Computed values

Q: What does r2SCAN meta-GGA give for PtIn₂ [Fm3̄m]?
A: The modulus of rigidity (G) is 31.4 GPa and the modulus of elasticity is 85.8 GPa.

Task: estimate the r2SCAN meta-GGA result for ilmenite-type MgTiO₃.
Answer: mean atomic volume 10.2 A^3/atom
In experiments on it, the volume is 10.25 Å³/atom (diffraction).

Q: What does GW (G₀W₀@HSE06) give for ScAl4CON3 [R3m] (start: HSE06)?
A: The calculated band gap E_g is 2.83 eV.

Q: What does HSE06 hybrid DFT give for CuI [Cm]?
A: The calculated band gap E_g is 0.53 eV.
When CuI (cubic (Td)) is measured, the band gap is 3.12 eV (single crystal, direct).

Q: What does HSE06 hybrid DFT give for PaNiIn [F4̄3m]?
A: The calculated minimum direct energy gap is 0.55 eV.

Q: What does vdW-DF3-opt2 give for BiGaO3 [Cm]?
A: The mass density is 8.26 g cm⁻³ and the energy relative to competing phases is 10 meV atom⁻¹.

Task: estimate the DFT (PBE) result for Ta3Ir7Cu10 [P4/mmm].
Answer: mean atomic volume 13.7 A^3/atom

Task: estimate the r2SCAN disordered spins result for CuFe₂S₃ [Cc] (transition: Néel).
Answer: T_N^MFA (disordered-spin method) 1301 K

Task: estimate the DFT (PBE) result for Li₂BrCl [P4̄m2].
Answer: mean atomic volume 23.2 A^3/atom

Q: What does r2SCAN+U+rVV10 give for LiMnO2 [Cm]?
A: The energy gain of the FM state over the most stable alternative spin configuration is -58.9 meV per magnetic atom.

Q: What does DFT (PBE) give for V₃Ir₅ [Cmmm]?
A: The mean atomic volume is 14.0 A^3/atom.

Task: estimate the r2SCAN+U result for BeNi₂F₉ [P1] (remark: the magnetic order is undecided).
Answer: largest local moment 1.00 Bohr magnetons, magnetization 0.09 T and energy gain of the FM state over the most stable alternative spin configuration 1 meV per magnetic atom

Task: estimate the r2SCAN meta-GGA result for LaZrAs [I4/mmm].
Answer: mean atomic volume 24.9 A^3/atom

Task: estimate the r2SCAN meta-GGA result for PbFCl-type EuBrF.
Answer: modulus of rigidity (G) 23.8 GPa and modulus of elasticity 61 GPa

Task: estimate the r2SCAN meta-GGA result for PaNiOs [Imma].
Answer: mass density 16.34 g cm⁻³, energy relative to competing phases 17 meV atom⁻¹, cohesive energy 6.78 eV per atom and Fermi-level density of states 0.93 per eV per atom

Task: estimate the DFT (PBE) result for cubic AlF₃.
Answer: net spin moment 0.00 Bohr magnetons per atom

Task: estimate the r2SCAN meta-GGA result for MnVF6 [R-3].
Answer: mean atomic volume 12.9 A^3/atom

Q: What does r2SCAN+U+rVV10 give for NiRe₂O₈ [C2/m]?
A: The calculated band gap E_g is 3.78 eV.

Task: estimate the DFT (PBEsol) result for U₃TiSb₅ [P6₃/mcm].
Answer: largest local moment 2.19 Bohr magnetons, magnetization 0.43 T, absolute DOS spin polarization at E_F 86 % and energy gain of the FM state over the most stable alternative spin configuration 27 meV per magnetic atom

Q: What does r2SCAN meta-GGA give for Na3FeO2 [Ibam]?
A: The mass density is 3.08 g cm⁻³, the energy relative to competing phases is 119 meV atom⁻¹ and the cohesive energy is 3.47 eV per atom.

Task: estimate the r2SCAN meta-GGA result for Mn2Co4SnGe [R-3m].
Answer: ΔH_f -0.19 eV per atom

Task: estimate the r2SCAN+rVV10 result for ThHf₂Te₆ [P3̄1m].
Answer: calculated band gap E_g 0.67 eV

Q: What does r2SCAN+U give for Sr2BiFeO6 [R32]?
A: The mass density is 6.65 g cm⁻³ and the energy relative to competing phases is 28 meV atom⁻¹.

Task: estimate the HSE06 hybrid DFT result for CrGeO₄ [I4₁md].
Answer: calculated minimum direct energy gap 1.25 eV and mass density 5.63 g cm⁻³

Task: estimate the r2SCAN+rVV10 result for LiCd₂InTe₄ [I4̄2m].
Answer: mean atomic volume 33.6 A^3/atom

Q: What does r2SCAN+U give for Ba2CoMnO6 [Pmma]?
A: The ΔH_f is -2.25 eV per atom.

Task: estimate the DFT (PBE) result for Fe₃Ge [Pm3̄n].
Answer: ΔH_f -0.08 eV per atom

Q: What does DFT (PBE) give for MgHf₂N₂Se₂ [R3̄m]?
A: The mass density is 8.13 g cm⁻³, the energy relative to competing phases is 33 meV atom⁻¹ and the cohesive energy is 5.79 eV per atom.

Q: What does PBE0 with 45% exact exchange give for rock-salt CsF [Fm-3m] (share: 45)?
A: The energy gap E_g from PBE0 with a mixing parameter of 45% is 10.21 eV.
In experiments on it, the band gap is 9.9 eV (rocksalt).

Q: What does r2SCAN meta-GGA give for SiC [Pbca]?
A: The ΔH_f is -0.21 eV per atom.
Experiment gives SiC (phase not stated) a formation enthalpy of -66.2 kJ/mol (298 K).

Q: What does HSEsol give for AgAlTe2 [I-42d]?
A: The net spin moment is 0.00 Bohr magnetons per atom.

Task: estimate the r2SCAN+rVV10 result for AlSbSe₂S [Pnma].
Answer: mean atomic volume 23.2 A^3/atom